DFT results

With MACE-MPA-0 (machine-learned potential), we obtain for CdInGaTe₄ (space group P222) a formation enthalpy of -0.41 eV per atom.
Calculations on α-manganese(II) telluride (space group P6₃/mmc) with r²SCAN yield a cell volume per atom of 24.5 Å3/atom. Measurements on it find a volume of 25.25 Å³/atom (diffraction).
Calculations on Hg₄SSe₃ (space group P3m1) (biaxially strained by +2.4% in the (0001) plane) with revTPSS yield a theoretical electronic band gap of 0.00 eV.
Calculations on TaNb₃Mo₂C₃ (space group P3m1) with r²SCAN yield a density of states within about 0.2 eV of the Fermi energy of 0.384 states/eV per atom.
With PET-OMAD-S (machine-learned potential), we obtain for WMo₃N₄ (space group P-6m2) (remark: without LO-TO splitting) a highest-frequency Γ mode without LO–TO splitting of 640 cm⁻¹.
With SCAN, we obtain for C15 CaPt2 (space group Fd-3m) a cell volume per atom of 18.0 Å3/atom.
Calculations on MgZnO₂ (space group Cm) with GGA-PBEsol yield a shortest O–neighbor distance in the first coordination shell of 1.961 Å and a maximum distance from O to its first-shell neighbors of 1.993 Å.
Calculations on TiRuIr₂O₈ (space group Pmmm) (biaxially strained by +2% in the (001) plane) with MACE-MPA-0 (machine-learned potential) yield a strain energy per atom of 13.24 meV/atom and a mean in-plane normal stress in the tension-positive convention of 9.374 GPa.